First-principles data

Crystal  Symmetry  System  measured  Functional  Result
zinc-blende BP  F-43m  (110) surface, 11.2 Å film  -  r2SCAN meta-GGA  ionization energy 5.74 eV
sillimanite (Al$_{2}$SiO$_{5}$)  Pnma  neutral He at an interstitial site, 32-atom cell  undoped Al2SiO5 (Pnma): band gap 9.1 eV (single crystal, XPS valence edge plus core-level electron energy loss onset)  DFT-LDA  calculated widest gap in the density of states around E$_{F}$ 5.249 eV; calculated E$_{LUMO}$ − E$_{HOMO}$ 5.249 eV